Compound; Symmetry; System; experiment; Method; Remark; Result
GaFe; R-3m, #166; lead dopant on a gallium site (site 1 of 3), 1-in-13 replacement; -; r2SCAN meta-GGA; -; "lattice constant a 12.55 Å; lattice constant c 7.800 Å; mean distance from the doped site to its 12 nearest neighbours 2.656 Å; change in volume per atom 2.811 %"
In₅Ti₂; P4/mbm, #127; magnesium dopant on an indium site (site 2 of 2), 1-in-20 replacement; -; r2SCAN meta-GGA; -; "lattice constant a 10.04 Å; lattice constant c 2.984 Å; mean distance from the doped site to its 10 nearest neighbours 3.056 Å; change in volume per atom 0.059 %"
Al₂Ga₂P₃Sb; Pm, #6; -; -; r2SCAN meta-GGA; -; "lattice constant a 5.625 Å; lattice constant b 3.979 Å; lattice constant c 7.968 Å"
Hg₂Cd₃Se₂Te₃; Cm, #8; -; -; HSE06 hybrid DFT; -; "lattice constant a 15.02 Å; lattice constant b 4.539 Å; lattice constant c 11.08 Å; density 6.475 g/cm³; mean distance to the nearest neighbour 2.736 Å; β of the conventional cell 119.7 °"
Ga₄InSb₅; I-4, #82; lead dopant on a gallium site, 1-in-12 replacement; -; r2SCAN meta-GGA; -; "lattice constant a 9.921 Å; lattice constant c 6.279 Å; mean distance from the doped site to its 4 nearest neighbours 2.940 Å; change in volume per atom 3.008 %"
Nb₃Si₂; P4/mbm, #127; silver dopant on a silicon site, 1-in-12 replacement; -; r2SCAN meta-GGA; -; "lattice constant a 6.770 Å; lattice constant c 3.505 Å; mean distance from the doped site to its 9 nearest neighbours 2.714 Å; change in volume per atom 1.167 %"
BiK₃O₄; P-1, #2; -; a = 6.432, b = 6.573, c = 7.624 Å (single crystal, single-crystal X-ray diffraction, on the paper's own axes); HSE06 hybrid DFT; -; "lattice constant a 6.475 Å; lattice constant b 6.609 Å; lattice constant c 7.740 Å"
Cu₂AgCo₂; R3m, #160; aluminum dopant on a copper site (next to 6 Co and 6 Cu), 1-in-14 replacement; -; r2SCAN meta-GGA; -; "lattice constant a 2.595 Å; lattice constant c 32.62 Å; mean distance from the doped site to its 12 nearest neighbours 2.587 Å; change in volume per atom 0.395 %"
PdCu5Zn6; C2/m; In substituting for Zn (next to 6 Cu, 2 Pd and 4 Zn), 1 in 18; -; DFT (PBEsol); -; "lattice constant a 4.017 Å; lattice constant b 12.09 Å; lattice constant c 6.331 Å; mean distance from the doped site to its 12 nearest neighbours 2.748 Å; change in volume per atom 1.758 %"
wolframite-type magnesium tungstate; P2/c, #13; lutetium dopant on a tungsten site, 1-in-8 replacement; -; HSE06 hybrid DFT; -; "lattice constant a 4.717 Å; lattice constant b 5.735 Å; lattice constant c 4.986 Å; mean distance from the doped site to its 6 nearest neighbours 2.188 Å; change in volume per atom 2.873 %"
Sr2CN2F2; P-3m1; Cl substituting for F, 1 in 8; -; r2SCAN meta-GGA; -; "lattice constant a 4.087 Å; lattice constant c 8.495 Å; mean distance from the doped site to its 10 nearest neighbours 2.969 Å; change in volume per atom 4.434 %"
ZnLiFrPo₂; I-4m2, #119; -; -; HSE06 hybrid DFT; -; "lattice constant a 4.635 Å; lattice constant c 16.27 Å; density 6.778 g/cm³; mean distance to the nearest neighbour 3.083 Å; shortest distance between two atoms 2.833 Å"
Ga₃In₂AsSb₄; R3m, #160; -; -; r2SCAN meta-GGA; -; "lattice constant a 4.393 Å; lattice constant c 53.89 Å; density 5.535 g/cm³; mean distance to the nearest neighbour 2.633 Å; shortest distance between two atoms 2.460 Å"
Nb2VO6; P42/mnm; -; -; r2SCAN meta-GGA; not the ground state; "lattice constant a 4.766 Å; lattice constant c 9.067 Å"
Sn₃CuPd₁₂; P4/mmm, #123; bismuth dopant on a tin site (site 1 of 2), 1-in-6 replacement; -; r2SCAN meta-GGA; -; "lattice constant a 4.003 Å; lattice constant c 15.69 Å; mean distance from the doped site to its 12 nearest neighbours 2.865 Å; change in volume per atom 0.923 %"
A15 PtTi₃; -; calcium dopant on a titanium site, 1-in-24 replacement; -; r2SCAN meta-GGA; -; "lattice constant a 5.057 Å; mean distance from the doped site to its 14 nearest neighbours 3.024 Å; change in volume per atom 2.076 %"